* tetragonal Cl4 Mg1 Sr1 (I41/a): r2SCAN+rVV10 net magnetic moment 0.00 μB per atom
* rhombohedral Bi2 Sb2 Te3 (R-3m): r2SCAN+rVV10 volume 33.4 Å³ per atom
* tetragonal Au6 In1 Li2 (P42/mnm): Meep, on r2SCAN wire-grid extinction ratio at 365 nm 18.6 dB, wire-grid transmittance at 365 nm 63 %
* pseudobrookite-type Sc2TiO5, temperature: 300: r2SCAN lattice thermal conductivity in its best direction at 300 K by the Boltzmann equation in r2SCAN 9.75 W/(m K), mean lattice thermal conductivity with one isotope of each element at 300 K by the Boltzmann equation in r2SCAN 9.23 W/(m K), share of the heat-carrying phonons' scattering that is by four-phonon collisions at 300 K by the Boltzmann equation in r2SCAN 7.6 %, free path beyond which half of the heat is carried at 300 K by the Boltzmann equation in r2SCAN 44.2 nm, lattice thermal conductivity along a at 300 K by the Boltzmann equation in r2SCAN 9.65 W/(m K), lattice thermal conductivity along b at 300 K by the Boltzmann equation in r2SCAN 8.25 W/(m K)
* monoclinic Al3 Fe7 (C2/m): Meep, on r2SCAN wire-grid extinction ratio at 365 nm 24.9 dB, wire-grid transmittance at 365 nm 66 %
* triclinic Fe1 Ge1 Si30 (P1): r2SCAN shear modulus 64 GPa, Young's modulus 156 GPa
* monoclinic Be2 Te3 Zn1 (Cc): AMSET without the carriers' screening of phonons (r2SCAN's bands fitted to HSE06's, with spin-orbit coupling) mobility of holes at 600 K by AMSET 65 cm²/(V s), peak power factor with holes at 600 K by AMSET 16.5 μW/(cm K²), Seebeck coefficient with 10¹⁹ holes per cm³ at 600 K by AMSET 343 μV/K, peak figure of merit with holes at 600 K for an assumed lattice 0.63, mobility of holes at 600 K by AMSET along the second-best axis 63 cm²/(V s), rate at which polar phonons scatter holes in the pure crystal at 600 K 56.8 per ps
* Li2HgSiTe4 (I-42m): a thermal average over PBEsol's bands (fitted to HSE06's, with spin-orbit coupling) electrons' conductivity mass on HSE06's bands 0.185 mₑ
* monoclinic Ge1 O5 Y2 (C2/c): r2SCAN volume 14.1 Å³ per atom [measured: volume = 14.09 Å³/atom (300 K, diffraction)]
* rhombohedral Cd1 Hg1 S1 Se1 (R3m): r2SCAN+rVV10 bulk modulus 58 GPa
* monoclinic Ge1 Na2 O4 Zn1 (Pc): r2SCAN+rVV10 net magnetic moment 0.00 μB per atom
* tetragonal Ag1 Mn2 Zn9 (P4/mmm): r2SCAN ratio of the second-greatest to the greatest of the three principal plasma energies 1, share of sunlight that a flat surface absorbs 30 %, transmittance of daylight through a film 200 nm thick 0.00 %, plasmonic quality −ε1/ε2 at 555 nm 0.45, reflectance at 555 nm 67 %, contrast of the reflectance between polarisations at 555 nm 1 points
* rhombohedral Cd2 Hg1 O3 (R-3m): r2SCAN lattice thermal conductivity along a at 300 K by the Boltzmann equation in r2SCAN 5.12 W/(m K), lattice thermal conductivity along b at 300 K by the Boltzmann equation in r2SCAN 5.12 W/(m K), lattice thermal conductivity along c at 300 K by the Boltzmann equation in r2SCAN 6.96 W/(m K), free path beyond which half of the heat is carried at 300 K by the Boltzmann equation in r2SCAN 30.3 nm, mean lattice thermal conductivity with one isotope of each element at 300 K by the Boltzmann equation in r2SCAN 5.78 W/(m K), share of the heat-carrying phonons' scattering that is by four-phonon collisions at 300 K by the Boltzmann equation in r2SCAN 8.4 %
* trigonal Ca1 Mg2 N2 (P-3m1): r2SCAN net magnetic moment 0.00 μB per atom
* Ni3Sn-type Ti3In, (20-21) face: PBEsol surface energy 1.90 J/m²
* tetragonal La1 Rb1 S4 (P4/nbm), temperature: 900, bands: hse06, carriers: holes, doping: 19: perturbation theory (r2SCAN) electronic permittivity, as AMSET was given it 5.0
* cubic I1 La1 Pt1 (P213): r2SCAN bulk modulus 39 GPa
* K2HgO2 (I4/mmm): HSE06 volume 21.8 Å³ per atom [measured: volume = 21.42 Å³/atom (diffraction)]
* tetragonal Ge2 Ir2 La1 (P4/nmm), (101) face: r2SCAN work function 3.31 eV
* monoclinic N2 Zr5 (C2/c): r2SCAN phonon-limited resistivity at 300 K along the best direction in r2SCAN 81.65 μΩ cm
* delta-AuSn (P63/mmc): rev-vdW-DF2 density 11.20 g/cm³, energy above competing phases -35 meV/atom, states at Fermi level 0.34 per eV per atom [measured: density = 11.6 g/cm³ (NiAs type)]
* orthorhombic PbBi2Nb2O9, gap: HSE06, wavelength: 248, thickness: 500: r2SCAN with independent particles and HSE06's gap, at long wavelengths long-wave refractive index by independent particles 2.31, long-wave birefringence by independent particles 0.032
* orthorhombic Ca3 Ni2 Sn7 (Cmmm): r2SCAN+rVV10 density 6.21 g/cm³, energy above competing phases 26 meV/atom, cohesive energy 3.84 eV/atom, states at Fermi level 0.48 per eV per atom
* CuMg2InS4 (I-42m): ensemble Monte Carlo (on r2SCAN's valleys corrected by HSE06) mean velocity of electrons over their first 50 nm at 100 kV/cm 1.85 10⁷ cm/s, drift velocity of electrons at 100 kV/cm 1.67 10⁷ cm/s